Simulation summary

| formula | space group | case | theory | remark | result | measured |
|---|---|---|---|---|---|---|
| MgLaLuO4 | I4mm | - | SevenNet-0 (machine-learned potential) | - | mean atomic volume 12.8 A^3/atom | - |
| NaLaSn2O6 | I-42m | - | DFT (PBE) | - | E_form -2.06 eV per atom | - |
| TaWMoN3 | P3m1 | +2% biaxial strain in the (0001) plane | DFT (PBEsol) | - | near-Fermi-level density of states (DOS, window half-width ≈ 0.2 eV) 0.488 states/eV per atom | - |
| SrYPt4C4 | F222 | - | MACE-MPA-0 (machine-learned potential) | doubtful: it relaxed to a cell whose proportions differ from the given one's by over 8% | mean atomic volume 14.9 A^3/atom | - |
| Na2SrSiS4 | P-421m | - | DFT (PBEsol) | - | theoretical band gap Eg 2.80 eV | Na2SrSiS4 (R3c): band gap = 3.87 eV (powder, 295 K, diffuse reflectance) |
| ordered Sn0.5Ge0.5Se2 | I-4 | -0.75% biaxial strain in the (001) plane | MS2 | - | mean atomic volume 30.1 A^3/atom | - |
| Cs2InAlH6 | Fm-3m | - | DFT (PBEsol) | - | theoretical minimum direct band gap 1.124 eV | - |
| ordered AlP0.875As0.125 | Cm | on the lattice of Ga8P7As | PBE+D3 | doubtful | average electron effective mass 0.22 m₀ | - |
| Ga2AsCl | P-6m2 | on the lattice of Ga2PCl | rev-vdW-DF2 | - | average nearest-neighbor distance 2.554 Å; average nearest-neighbor distance at the 3-coordinate As site 2.431 Å | - |
| SiGe2N4 | P21/m | - | PET-MAD-S 1.6 (machine-learned potential) | - | mean atomic volume 11.6 A^3/atom | - |
| Sc2InGaO6 | R3 | R3 order with 62% unlike pairs | DFT (PBE) | - | volumetric mass density 5.203 g/cm3; average nearest-neighbor distance 2.056 Å; a 5.351 Å; unit cell dimension c 28.61 Å | - |
| Co3Pt2Cu3 | P4mm | -1% biaxial strain in the (001) plane | DFT (PBEsol) | - | near-Fermi-level density of states (DOS, window half-width ≈ 0.2 eV) 0.891 states/eV per atom; spin polarization near the Fermi level -52.58 %; largest local magnetic moment (spin contribution) 1.695 μB; ΔE vs. the undeformed cell 1.739 meV per atom; average in-plane stress (tensile positive) -2.294 GPa | - |
| SnPbSi6 | R3m | -1% biaxial strain in the (0001) plane | DFT (PBE) | - | a 8.136 Å; unit cell dimension c 10.00 Å; volumetric mass density 4.295 g/cm3; average nearest-neighbor distance 2.449 Å; shortest bond length from Pb to its first coordination sphere 2.607 Å; maximum distance from Pb to its first-shell neighbors 2.758 Å | - |
| Ca2CoSi2O7 | P-421m | - | DFT (r2SCAN) | - | magnetic moment 0.00 Bohr magnetons per atom | - |
| Mn2AsCl | P4mm | -1.2% biaxial strain in the (001) plane | rev-vdW-DF2 | - | largest local magnetic moment (spin contribution) 3.391 μB; ΔE vs. the undeformed cell 0.963 meV per atom; average in-plane stress (tensile positive) -0.542 GPa | - |
| ordered In0.5Ga0.5N | R-3m | at 16 GPa | HSE06@PBE | - | theoretical minimum direct band gap 2.157 eV | In0.5Ga0.5N (alloy, wurtzite, P63mc): band gap = 1.75 eV (film, 295 K, optical absorption) |
| 6H-silicon carbide | P63mc | started as P63mc | DFT (PBE) | - | a 3.100 Å; unit cell dimension c 15.21 Å; volumetric mass density 3.156 g/cm3; average nearest-neighbor distance 1.898 Å; shortest Si–X distance (X any atom) 1.897 Å | a = 3.081, c = 15.11 Å (6H, ceramic, X-ray diffraction), density = 3.2 g/cm³ (α (6H)) |
| AlB2-type titanium diboride | - | at 12 GPa | DFT (PBEsol) | - | min. optical phonon freq. at Γ (imag. as negative) 557.2 cm⁻¹ | - |
| ScZrCo2In | Cmmm | at 5 GPa | DFT-LDA | doubtful | shortest bond length from Co to its first coordination sphere 2.335 Å | - |
| ordered Mg0.5Hg0.5Se5 | C2/m | - | PBE+D3(BJ) | - | near-Fermi-level density of states (DOS, window half-width ≈ 0.4 eV) 0.401 states/eV per atom | - |
| ordered In0.5Ga0.5S | I4/mcm | started as I4/mcm | rev-vdW-DF2 | - | volumetric mass density 4.468 g/cm3; average nearest-neighbor distance 2.509 Å; a 7.757 Å; unit cell dimension c 6.144 Å; shortest Ga–X distance (X any atom) 2.321 Å | - |
| Ca3Ag3AsP2 | P-62m | P-62m order with 44% unlike pairs | r2SCAN+D3(BJ)-ATM | - | mean atomic volume 20.1 A^3/atom | - |
| cesium bismuth bromide perovskite | - | - | DFT (PBEsol) | - | a 7.912 Å; unit cell dimension c 9.810 Å; volumetric mass density 4.795 g/cm3; average nearest-neighbor distance 3.033 Å; shortest bond length from Cs to its first coordination sphere 3.900 Å; maximum distance from Cs to its first-shell neighbors 4.042 Å | a = 7.967, c = 9.842 Å (layered vacancy-ordered perovskite, 300 K, powder XRD), density = 4.65 g/cm³ |
| GeSb2Se4 | - | sheet | DFT-LDA | doubtful | electron affinity 4.97 eV | - |